| Compound | Space group | experiment | Theory | Result |
|---|---|---|---|---|
| MnTiTe₂ | P3̄m1, #164 | - | r2SCAN+rVV10 | calculated band gap 0.00 eV |
| La₄CoC₃ | Pm3̄m, #221 | - | r2SCAN | incompressibility 82 GPa |
| Zn₂ZrS₄ | P3m1, #156 | - | r2SCAN+rVV10 | ΔE_f -1.30 eV/atom |
| (103)-oriented CdZnGe₂As₄ surface | I4̄2m, #121 | - | r2SCAN+rVV10 | electron work function 4.54 eV |
| MnCoB₂ | Pmma, #51 | Co0.5Mn0.5B (alloy, Pnma): saturation moment per atom 0.4245 μB (VSM) | r2SCAN | net magnetic moment μ 0.00 μB/atom |
| TaNb2C3 | R3m | - | r2SCAN | shear modulus μ 214 GPa; Young's modulus 525 GPa |
| VB₂O₄ | C2/c, #15 | - | r2SCAN+U | calculated direct band gap 3.69 eV |
| (100)-oriented CaSn₃Se₄ surface | Pm3̄m, #221 | - | r2SCAN+rVV10 | E_surf 0.39 J m-2 |